DFT results

Mg$_{2}$BeS$_{3}$ (space group No. 9) by DFT-PBEsol -> cell volume per atom 19 Å³ per atom
Hf$_{3}$Si (space group No. 139) by DFT-PBEsol -> E$_{f}$ -0.3 eV per atom
Hg4SSeTe2 (space group I-42m), -1.2% uniaxial strain along [110] by PET-OMat-S+D3(BJ) (machine-learned potential) (remark: without LO-TO splitting) -> highest Γ-point phonon frequency 232 cm-1
HfVBr$_{6}$ (space group No. 162) by optPBE-vdW -> E$_{f}$ -1.5 eV per atom
Ru4Al3Sn (space group Im-3m) by rMS-RPBEl -> average DOS within approximately ±0.4 eV of the Fermi level 0.683 states/eV per atom
LiCu$_{2}$AsS$_{4}$ (space group No. 121) by DFT-r2SCAN -> calculated bandgap 0.8 eV
Ta8AlGaGe2 (space group P422), +2.4% biaxial strain in the (001) plane by HISS+SOC -> calculated bandgap 0.0 eV
BeAg2GeTe3Se (space group P1), +1.5% biaxial strain in the (001) plane by DFT-PBEsol -> lowest optical-branch frequency at the BZ center (negative for an imaginary mode) 28.58 cm-1
Li$_{2}$CaMg$_{3}$Au$_{6}$ (space group No. 65) by optB88-vdW -> average DOS within approximately ±0.4 eV of the Fermi level 0.320 states/eV per atom
Mo$_{2}$RhCo (space group No. 47), +3.6% strain along [001], no Poisson relaxation by DFT-PBEsol -> calculated bandgap 0.0 eV
Pb$_{2}$CdI$_{6}$ (space group No. 162), under 6 GPa pressure by DFT (LDA) -> calculated minimum direct energy gap 2.034 eV
Ta$_{2}$AuSi (space group No. 123) by DFT-PBEsol (remark: without LO-TO splitting) -> highest Γ-point phonon frequency 380 cm-1
BaBi (space group No. 187) by DFT-r2SCAN -> cell volume per atom 46 Å³ per atom
ordered BaSe$_{0.5}$Te$_{0.5}$ (space group No. 123) by DFT (LDA) -> cell volume per atom 38 Å³ per atom
TiPdB (space group No. 164) by MACE-MPA-0 (machine-learned potential) -> cell volume per atom 12 Å³ per atom
BaCaBeSb$_{2}$ (space group No. 36), under 2 GPa pressure by DFT-HSE06 -> cell volume per atom 29 Å³ per atom
3R-TaSe$_{2}$, under 4 GPa pressure by rev-vdW-DF2 -> calculated bandgap 0.0 eV [measured: TaSe2 (R3m) at ambient pressure: band gap = 0 eV (a metal, no gap)]
CaZn$_{3}$SeTe$_{3}$ (space group No. 160) by DFT-r2SCAN -> mass per unit volume 4.783 g/cm^3, ⟨d$_{NN}$⟩ 2.621 Å, a 4.383 Å, unit-cell parameter c 43.70 Å, average of the 4 shortest interatomic distances from the Ca site 2.850 Å
ScSbSe$_{3}$ (space group No. 11), +2% strain along [100], no Poisson relaxation by PET-OMAD-S+D3(BJ) (machine-learned potential) (remark: without LO-TO splitting) -> highest Γ-point phonon frequency 266 cm-1
SrAuP (space group No. 63) by MS-B86bl -> calculated bandgap 0.0 eV
MgZn$_{5}$O$_{6}$ (space group No. 164) by DFT (LDA) -> conduction-band effective mass 0.22 m_0
LaAgMo$_{2}$O$_{8}$ (space group No. 82) by DFT-r2SCAN -> a 5.372 Å, unit-cell parameter c 11.59 Å, mass per unit volume 5.628 g/cm^3, ⟨d$_{NN}$⟩ 1.900 Å, minimum first-shell distance around Ag 2.533 Å, maximum distance from Ag to its first-shell neighbors 2.604 Å
CaCl$_{4}$ (space group No. 2) by DFT-PBEsol -> static dielectric constant ε$_{0}$ 10
CsGeTlCl$_{6}$ (space group No. 149) by DFT-PBEsol (remark: without LO-TO splitting) -> highest Γ-point phonon frequency 238 cm-1
YAgSi (space group No. 186) by DFT-HSE06 -> average DOS within approximately ±0.2 eV of the Fermi level 0.106 states/eV per atom
ordered Ti$_{2}$CoAl$_{0.5}$Ga$_{2.5}$ (space group No. 107) by DFT-PBEsol -> cell volume per atom 14 Å³ per atom
CaZnO$_{2}$ (space group No. 115) by WC -> conduction-band effective mass 0.26 m_0
KBaSrLa3Ca6 (space group I4mm) by DFT-PBEsol -> E$_{f}$ 0.1 eV per atom
Pd4CuIn (space group P3m1) by HSEsol (remark: doubtful) -> magnetic moment per atom 0.1 μB/atom
LiSb3O4Cl2 (space group Amm2), +2% biaxial strain in the (100) plane by DFT-HSE06 -> a 5.268 Å, b-axis length 5.397 Å, unit-cell parameter c 12.06 Å, mass per unit volume 4.911 g/cm^3, ⟨d$_{NN}$⟩ 2.317 Å, minimum first-shell distance around Li 2.071 Å
Sr2ScRuO6 (space group Fm-3m, #225) by PBEsol+DMFT (remark: not the ground state) -> max. long-lived d moment (PM state) 2.305 μ_B, largest instantaneous d-shell moment m$_{inst}$ 2.628 μ_B
B$_{2}$NP (space group No. 26) by GAM -> lowest optical-branch frequency at the BZ center (negative for an imaginary mode) 268.7 cm-1